monoclinic Na$_{2}$MgSiSe$_{4}$ [C2, monoclinic] / DFT (r2SCAN) / V/N 26 Å³/atom
orthorhombic Eu$_{3}$GaO (europium gallium oxide) [Cmcm, orthorhombic] / DFT (r2SCAN) / V/N 24 Å³/atom
La47RuAl16 [I4/mmm] / DFT (PBEsol) / V/N 29 Å³/atom
orthorhombic Pd$_{2}$IrSiTe$_{2}$ [Pnma, orthorhombic] / DFT (r2SCAN) / V/N 19 Å³/atom
parkerite-type Ni$_{3}$Bi$_{2}$S$_{2}$ / r²SCAN+rVV10 / V/N 18 Å³/atom; vs experiment: volume = 18.28 Å³/atom (diffraction)
trigonal magnesium gallate (MgGa$_{2}$O$_{4}$) [P$\bar{3}$m1, trigonal] / r²SCAN+rVV10 / V/N 11 Å³/atom
trigonal LiSr$_{4}$BiTe$_{3}$ (lithium strontium bismuth telluride) [P$\bar{3}$m1, trigonal] / r²SCAN+rVV10 / V/N 35 Å³/atom
rhombohedral HfMo$_{6}$S$_{8}$ (hafnium molybdenum sulfide) [R$\bar{3}$, rhombohedral] / DFT (r2SCAN) / V/N 17 Å³/atom
NaBiNiTeO6 [P21] / r²SCANh / V/N 12 Å³/atom
trigonal TlScW$_{2}$O$_{8}$ (thallium scandium tungsten oxide) [P$\bar{3}$m1, trigonal] / r²SCAN+rVV10 / V/N 18 Å³/atom
Dy3YSe6 [R3] / DFT (r2SCAN) / V/N 29 Å³/atom
orthorhombic CsCuZrTe$_{3}$ (cesium copper zirconium telluride) [Cmcm, orthorhombic] / DFT (r2SCAN) / V/N 33 Å³/atom
orthorhombic barium thorate (BaThO$_{3}$) [Pnma, orthorhombic] / r²SCAN+rVV10 / V/N 18 Å³/atom; vs experiment: BaThO3 (Pm-3m): volume = 17.98 Å³/atom (diffraction)
Rb2NaYH6 [Fm-3m] / DFT (r2SCAN) / V/N 18 Å³/atom
tetragonal CsNa$_{2}$Ba$_{2}$H$_{4}$I$_{2}$Cl [I4/mmm, tetragonal] / DFT (r2SCAN) / V/N 27 Å³/atom
orthorhombic V$_{2}$SiO$_{4}$ [Imma, orthorhombic] / DFT (r2SCAN) / V/N 10 Å³/atom
trigonal Rb$_{4}$V$_{2}$O$_{7}$ (rubidium vanadium oxide) [P$\bar{3}$m1, trigonal] / DFT (r2SCAN) / V/N 20 Å³/atom
cubic Ni$_{4}$SnSb$_{12}$ (nickel tin antimonide) [Im$\bar{3}$, cubic] / DFT (r2SCAN) / V/N 23 Å³/atom
trigonal Nb$_{3}$In$_{2}$C$_{2}$ (niobium indium carbide) [P$\bar{3}$m1, trigonal] / DFT (r2SCAN) / V/N 16 Å³/atom
orthorhombic Cu$_{2}$HgAl$_{2}$Te$_{5}$ (copper mercury aluminum telluride) [C222, orthorhombic] / r²SCAN+rVV10 / V/N 28 Å³/atom
tetragonal La-Ag-Cd-In compound LaAg$_{2}$Cd$_{8}$In [I4$_{1}$/amd, tetragonal] / DFT (r2SCAN) / V/N 22 Å³/atom
monoclinic Dy$_{2}$Pt$_{2}$O$_{7}$ (dysprosium platinum oxide) [P2$_{1}$, monoclinic] / DFT (r2SCAN) / V/N 12 Å³/atom
Ag2SeO4 [Fddd] / hybrid DFT (HSE06) / V/N 15 Å³/atom; vs experiment: volume = 14.60 Å³/atom (diffraction)
orthorhombic Ca$_{7}$Cu$_{17}$O$_{24}$ (calcium copper oxide) [Pmm2, orthorhombic] / r²SCAN+U / V/N 12 Å³/atom
Tl3LuIn2Se6 [C2/m] / DFT (r2SCAN) / V/N 28 Å³/atom
FeNi2Zn [I4/mmm] / DFT (r2SCAN) / V/N 11 Å³/atom
monoclinic La$_{2}$AlN$_{3}$ (lanthanum aluminum nitride) [C2/c, monoclinic] / r²SCANh / V/N 15 Å³/atom
PbGe7O16 [P2] / hybrid DFT (HSE06) / V/N 16 Å³/atom
Ti5CuSb3 [P63/mcm] / DFT (PBEsol) / V/N 17 Å³/atom
monoclinic W$_{3}$Te$_{2}$Se$_{4}$ [Cm, monoclinic] / r²SCAN+rVV10 / V/N 23 Å³/atom
rhombohedral Sc$_{4}$InN$_{5}$ (scandium indium nitride) [R$\bar{3}$m, rhombohedral] / r²SCAN+rVV10 / V/N 12 Å³/atom
orthorhombic Ga$_{7}$P$_{7}$H$_{3}$Cl$_{3}$ [Pmn2$_{1}$, orthorhombic] / r²SCAN+rVV10 / V/N 20 Å³/atom